First-principles data

HSE06 run on AlGd2Li2NaSi2O8F4 [Ibca, No. 73] finished: volume per atom = 11 Å3/atom
r2SCAN+rVV10 run on W3V5CrBi4LaO32 [P1, No. 1] finished: volume per atom = 13 Å3/atom
r2SCAN run on V4Ta2O9 [P-3c1, No. 165] finished: volume per atom = 11 Å3/atom
r2SCAN run on La3AsN [Cmcm] finished: volume per atom = 25 Å3/atom
PBE0 run on Tl11CuPa4F32 [Pm] finished: volume per atom = 20 Å3/atom
PBEsol run on CuCaSb [P4/nmm, No. 129] finished: volume per atom = 22 Å3/atom; vs expt.: CuCaSb (P63/mmc): volume = 23.29 Å³/atom (diffraction)
r2SCAN+rVV10 run on RbLi2Te [R3m] finished: volume per atom = 32 Å3/atom
r2SCAN run on strontium oxide [P-3m1, No. 164] finished: volume per atom = 17 Å3/atom; vs expt.: SrO (Fm-3m): volume = 17.19 Å³/atom (298 K, diffraction)
r2SCAN run on Nb5S4 [I4/m, No. 87] finished: volume per atom = 17 Å3/atom
r2SCAN run on Fe5Zn3Sb [I4/m] finished: volume per atom = 14 Å3/atom
HSE06 run on magnesium tantalate [P4_2/mnm, No. 136] finished: volume per atom = 11 Å3/atom; vs expt.: volume = 11.38 Å³/atom (diffraction)
r2SCAN+rVV10 run on Cu2ZrAs2 [P6_3/mmc, No. 194] finished: volume per atom = 17 Å3/atom
r2SCAN+rVV10 run on Fe2AsP3 [Pm] finished: volume per atom = 13 Å3/atom
r2SCAN+rVV10 run on Ag15CuPt8 [Cm, No. 8] finished: volume per atom = 16 Å3/atom
r2SCAN+rVV10 run on Be15Pd2Nb2 [R-3m, No. 166] finished: volume per atom = 10 Å3/atom
HSE06 run on KLaTiO4 [P4/nmm] finished: volume per atom = 14 Å3/atom; vs expt.: volume = 14.20 Å³/atom (298 K, diffraction)
r2SCAN+rVV10 run on Al2Y2Si2As [R-3m, No. 166] finished: volume per atom = 21 Å3/atom
HSE06 run on IrLaO3 [Pnma, No. 62] finished: volume per atom = 13 Å3/atom
r2SCAN+rVV10 run on TaRbSe2 [P6_3/mmc, No. 194] finished: volume per atom = 23 Å3/atom
r2SCAN run on Ba2AlNbO6 [R-3m] finished: volume per atom = 13 Å3/atom
r2SCAN run on NaHfW3Si8N16 [P-6m2] finished: volume per atom = 12 Å3/atom
HSE06 run on Bi2CaS4 [R-3m, No. 166] finished: volume per atom = 28 Å3/atom
r2SCANh run on Al7BiAg16B8Se32 [P1, No. 1] finished: volume per atom = 22 Å3/atom
r2SCAN run on manganese tetraboride [P2_1/c, No. 14], non-spin-polarized finished: volume per atom = 7 Å3/atom; vs expt.: MnB4 (C2/m): volume = 7.33 Å³/atom (diffraction)
r2SCAN+rVV10 run on BiPtSb [P2_13, No. 198] finished: volume per atom = 24 Å3/atom
PBEsol run on Ta2Ga9Ca8CsSi6TeO42 [C2, No. 5] finished: volume per atom = 13 Å3/atom
r2SCAN+rVV10 run on Sn2K2O3 [I2_13, No. 199] finished: volume per atom = 20 Å3/atom; vs expt.: Sn2K2O3 (R-3m): volume = 21.28 Å³/atom (diffraction)
r2SCAN run on aluminum monofluoride [F-43m, No. 216] finished: volume per atom = 21 Å3/atom
r2SCAN run on HfCaGeO5 [C2/c, No. 15] finished: volume per atom = 13 Å3/atom
r2SCAN run on LiCuAl [P-3m1] finished: volume per atom = 13 Å3/atom
r2SCAN run on Ni6Ge3Sb [Pmc21] finished: volume per atom = 13 Å3/atom
r2SCAN run on MnZrGe [P6_3mc, No. 186] finished: volume per atom = 17 Å3/atom